1. rhombohedral La$_{4}$Ti$_{3}$O$_{12}$ (lanthanum titanium oxide) (#148): HSEsol energy of formation -3.59 eV/atom
2. Na9ScMo6O24 (R-3): r2SCAN volume 15.4 Å³/atom; vs lab value: volume = 15.60 Å³/atom (295 K, diffraction)
3. Pr2HoSi2 (P4/mbm), (210) surface: r2SCAN surface energy 1.24 J/m2
4. Rb2NiAs2 (Cmcm): HSE06 computed band gap 1.55 eV